Calculated properties

Cu3In3Sn2 (No. 99) | r2SCAN | V/N: 20.0 Å3/atom
LaH2F (No. 191), -2% strain applied along the [11-20] axis | PBEsol | V/N: 16.9 Å3/atom
HfZr2TiSi4 (No. 25) | r2SCAN+rVV10 | V/N: 17.1 Å3/atom
rhombohedral rubidium germanium iodide (No. 160), +1.5% (10-10) biaxial strain | PBEsol | V/N: 40.1 Å3/atom [measured: unstrained RbGeI3 (Pm-3m): volume = 43.07 Å³/atom (diffraction)]
SnMoS2Se2 (P-6m2) | rev-vdW-DF2 | V/N: 21.4 Å3/atom
AlBNAs (P-6m2) | rVV10 (remark: doubtful: it relaxed to a cell whose proportions differ from the given one's by over 8%) | V/N: 16.4 Å3/atom
Tl2CdGeTe4 (No. 121) | PBE | V/N: 33.5 Å3/atom [measured: volume = 31.08 Å³/atom (175 K, diffraction)]
STO (No. 194), +3.6% (0001) biaxial strain | PBEsol | V/N: 12.8 Å3/atom [measured: unstrained SrTiO3 (Pm-3m): volume = 11.91 Å³/atom (diffraction)]